Simulation summary

crystal	symmetry	case	theory	remark	result	experimental value
LaAuAl3	I4mm	-	BLYP	-	N(E) within ~0.2 eV of EF 0.294 states/eV per atom	-
InAlO3	R32	-	r2SCAN	-	Voigt–Reuss–Hill shear modulus 96.53 GPa; isotropic Young's modulus in the Voigt–Reuss–Hill (VRH) scheme 251.5 GPa; C11 376.0 GPa; C12 178.7 GPa; C13 125.9 GPa	-
BiSb3Se2Te4	-	nanosheet, uniaxial strain of +1.6% in the sheet plane, transverse to the shortest primitive vector	HSE06	-	theoretical minimum vertical band gap 1.250 eV	-
Mn6AgZnN2	P4/mmm	-	SCAN	-	N(E) within ~0.2 eV of EF 0.557 states/eV per atom; near-EF spin polarization -6.79 %; largest local spin magnetic moment μ_spin 3.400 μ_B	-
CrFeBSb	Pmn2_1	-	PBE	-	magnetic moment per atom 0.9 μB/atom	-
TaTeF2	P4/mmm	-	SevenNet-l3i5 (machine-learned potential)	-	Voigt–Reuss–Hill shear modulus 37.13 GPa; isotropic Young's modulus in the Voigt–Reuss–Hill (VRH) scheme 97.52 GPa; C11 243.0 GPa; C12 11.38 GPa; C13 9.90 GPa; C33 235.6 GPa	-
ScAl5N6	P3m1	-	LDA	doubtful	harmonic average of the effective mass of holes over crystal directions 1.395 mₑ	-
NiCu2Zn	P4/mmm	uniaxial strain ε = +3% along [001]	PBEsol	doubtful	⟨vF⟩ 5.978 10⁵ m/s	-
CoPtNi	P3m1	uniaxial strain ε = +0.75% along [11-20]	SevenNet-l3i5 (machine-learned potential)	-	mean atomic volume 13 A^3/atom	-
TaNb2	Fmmm	-	PBE	-	theoretical bandgap 0.0 eV	-
NiCu5Al2	R-3m	(11-20)-plane biaxial strain: -2%	PBEsol	-	lattice parameter c 19.52 angstrom; crystal density 7.755 g/cm³; mean nearest-neighbor separation 2.420 angstrom; shortest Ni–neighbor distance in the first coordination shell 2.439 angstrom; longest Ni–X distance (X = first-shell neighbor) 2.495 angstrom; strain component in the direction normal to (11-20) 1.396 %	-
HfNbCrN3	P3m1	uniaxial strain ε = +1% along [0001]	SevenNet-l3i5 (machine-learned potential)	-	energy difference ΔE with respect to the unstrained lattice 0.330 meV atom⁻¹; applied uniaxial stress (σ > 0 for tension) 1.032 GPa	-
HfZr2NbO8	P2/m	-	PBEsol	-	mean atomic volume 11 A^3/atom	-
Ge2CSe6	C222	-	PBE	-	longest C–X distance (X = first-shell neighbor) 2.019 angstrom	-
In2BSb2As	Imm2	-	PET-MAD-S 1.6 (machine-learned potential)	-	B0 56 GPa	-
CrVBi2	P-3m1	-	PET-OMat-S (machine-learned potential)	-	B0 72 GPa	-
NbReS3Te	P3m1	-	vdW-DF-cx	-	theoretical bandgap 0.0 eV	-
LaMg4Si3	P4/mmm	-	PET-OMAD-S (machine-learned potential)	-	frequency of the lowest Γ-point optical mode (negative values denote imaginary frequencies) 94.75 cm-1	-
Sn3N4	I-43d	-	HSEsol	-	theoretical minimum vertical band gap 1.269 eV	Sn3N4 (γ, spinel, Fd-3m): band gap 1.55 eV
V2O5	-	nanosheet	HSEsol	-	theoretical bandgap 2.9 eV	-
2H-SiC	P6_3mc	(10-10)-plane biaxial strain: -0.8%	PBEsol	-	harmonic average of the effective mass of holes over crystal directions 0.739 mₑ; energy difference ΔE with respect to the unstrained lattice 2.691 meV atom⁻¹; mean in-plane stress σ∥ (positive = tensile) -4.540 GPa	unstrained SiC (4H, P63mc): hole mass 1 m_e (density-of-states)
OsIrSe4	P2/m	-	rVV10	-	mean atomic volume 21 A^3/atom	-
PbTiNAs	P3m1	-	PET-OMat-S (machine-learned potential)	-	E_f -0.4 eV per atom	-
Ti	Im-3m	at a pressure of 3 GPa	PET-OMAD-S (machine-learned potential)	-	mean atomic volume 16 A^3/atom	Ti (Im-3m) at ambient pressure: volume 17.68 Å³/atom (298 K, diffraction)